According to r2SCAN meta-GGA, M'-lutetium tantalate (biaxial ε_∥ = -2%, (100) plane) has a length of lattice vector a of 5.127 Å, a cell parameter along the b axis of 5.314 Å, a c-axis length of 5.146 Å, a mass density of 9.997 g/cm³, a mean nearest-neighbour distance of 1.965 Å and a shortest Lu nearest-neighbour distance of 2.241 Å. In the lab, LuTaO4 (M'-type fergusonite, P2/a, P2/c) shows a = 5.237, b = 5.424, c = 5.058 Å (ceramic, P2/a setting, powder XRD, on the paper's own axes). In the lab, unstrained LuTaO4 (phase not stated) shows a density of 9.75 g/cm³.

At the DFT (PBEsol) level, Sr2UCu2S5 (No. 12) (uniaxial strain ∥ [001]: +3%) shows a length of lattice vector a of 12.81 Å, a cell parameter along the b axis of 3.882 Å, a c-axis length of 9.440 Å, a mass density of 5.550 g/cm³, a mean nearest-neighbour distance of 2.465 Å and a shortest U nearest-neighbour distance of 2.650 Å.

At the r2SCAN meta-GGA level, LaAu2Li2 (No. 139) (biaxial ε_∥ = -1.6%, (001) plane) shows a length of lattice vector a of 3.949 Å, a c-axis length of 13.37 Å, a mass density of 8.708 g/cm³, a mean nearest-neighbour distance of 2.804 Å, a shortest Li nearest-neighbour distance of 2.715 Å and a longest Li–X distance (X = first-shell neighbor) of 2.792 Å.

According to r2SCAN meta-GGA, Hf3Pt2NiAl3 (No. 189) has a length of lattice vector a of 7.049 Å, a c-axis length of 3.504 Å, a mass density of 11.73 g/cm³ and a mean nearest-neighbour distance of 2.623 Å.